Computed values

SrAsH (P2₁/m, #11) / DFT-LDA / theoretical minimum direct band gap: 0.614 eV
(010)-oriented CaAgSb surface (Pnma, #62), film thickness 9.1 Å / HSE / theoretical minimum direct band gap: 0.869 eV
Zn3SSe2 (Cc), (010) surface, 17.6 Å film / HISS / theoretical minimum direct band gap: 3.266 eV
PbO2 (Pnma), (100) surface, 4.1 Å film / HSEsol+SOC / theoretical minimum direct band gap: 1.236 eV
PdF4 (Fdd2) / GGA-PBEsol / theoretical minimum direct band gap: 0.864 eV
(11-20)-oriented CuPt-ordered In₂PAs surface, film thickness 6.3 Å / HSE06@PBE / theoretical minimum direct band gap: 1.462 eV
HfZr₂S₆ (P-31m, #162) / HSE06+D3 / theoretical minimum direct band gap: 2.492 eV
Ba₂GeNAs (P2₁/m, #11) / GW (G0W0@r²SCAN) / theoretical minimum direct band gap: 0.793 eV
(100)-oriented Cs₂OsO₂Cl₄ surface (I4/mmm, #139), film thickness 7.2 Å / HSE / theoretical minimum direct band gap: 3.443 eV
(010)-oriented Na₅InO₄ surface (Pmmn, #59), film thickness 7.6 Å / HSE / theoretical minimum direct band gap: 2.601 eV
(100)-oriented CuAl₂AsSe₂ surface (I-4m2, #119), film thickness 7.9 Å / vdW-DF2 (remark: doubtful: the gap is so narrow that the bands may be crossed or inverted) / theoretical minimum direct band gap: 0.076 eV
Mg3Zn3S5Se (Cm) / HSE12 / theoretical minimum direct band gap: 3.973 eV / hole effective mass mh* harmonically averaged over directions: 0.520 m_e
(100)-oriented Cd₃SSeTe surface (Imm2, #44), film thickness 8.7 Å / HSE06@PBE / theoretical minimum direct band gap: 1.883 eV
(100)-oriented Cs₂NiH₄ surface (I4/mmm, #139), film thickness 9.1 Å / HSEsol / theoretical minimum direct band gap: 2.674 eV
(010)-oriented Cs₂CdAsH surface (P2₁/m, #11), film thickness 4.5 Å / r²SCAN / theoretical minimum direct band gap: 1.559 eV
(100)-oriented RbKSc₂As₂O surface (I4mm, #107), film thickness 8.7 Å / HSE12s / theoretical minimum direct band gap: 0.507 eV
(11-20)-oriented KLuO₂ surface (P6₃/mmc, #194), film thickness 6.7 Å / HISS+SOC / theoretical minimum direct band gap: 3.691 eV
KRhF₆, (11-20)-oriented film, t ≈ 8 Å, outermost F atoms replaced with Cl / HSE (remark: doubtful: a missing or small moment may come from starting with too little spin, or none) / theoretical minimum direct band gap: 0.873 eV
(010)-oriented LiCaGaN₂ surface (P2₁/c, #14), film thickness 13.8 Å / PBEsol+D3(BJ) / theoretical minimum direct band gap: 1.874 eV
(100)-oriented BeGeN₂ surface (Pna2₁, #33), film thickness 5.1 Å / HISS / theoretical minimum direct band gap: 3.985 eV; vs lab value: bulk BeGeN2 (Pmc21): band gap = 4.9 eV (powder, diffuse reflectance)
(001)-oriented Ga₄SiO₈ surface (C2/m, #12), film thickness 15.1 Å / HSE / theoretical minimum direct band gap: 2.915 eV
(11-20)-oriented B₄P₃As surface (P3m1, #156), film thickness 8.1 Å / HSE / theoretical minimum direct band gap: 2.107 eV
MgCd2SSe2 (Cmc21) / HSE / theoretical minimum direct band gap: 2.404 eV
(11-20)-oriented Li₂Nb₂Se₃S surface (P3m1, #156), film thickness 6.9 Å / HISS / theoretical minimum direct band gap: 0.330 eV
(11-20)-oriented ThCu₂P₂ surface (P-3m1, #164), film thickness 4.0 Å / HSE12s / theoretical minimum direct band gap: 1.232 eV
FrNaH2 (P4/nmm) / GGA-PBEsol / theoretical minimum direct band gap: 2.533 eV
(10-10)-oriented K₂Pb₂Ge₂O₇ surface (P-3, #147), film thickness 15.0 Å / GGA-PBEsol / theoretical minimum direct band gap: 2.529 eV
(100)-oriented Pb₃CdS₄ surface (Imm2, #44), film thickness 6.1 Å / HSE12+SOC / theoretical minimum direct band gap: 1.474 eV
GeBi₂Se₄ (R-3m, #166) / rVV10 / theoretical minimum direct band gap: 0.309 eV
(100)-oriented CaAl₂Te₄ surface (P4/nbm, #125), film thickness 12.0 Å / HSE03 / theoretical minimum direct band gap: 2.287 eV
(10-10)-oriented AlSiO₃ surface (P-31m, #162), film thickness 16.4 Å / HISS / theoretical minimum direct band gap: 5.933 eV
(110)-oriented HgZnTe₂ surface (I-42d, #122), film thickness 13.4 Å / HSE12s / theoretical minimum direct band gap: 1.671 eV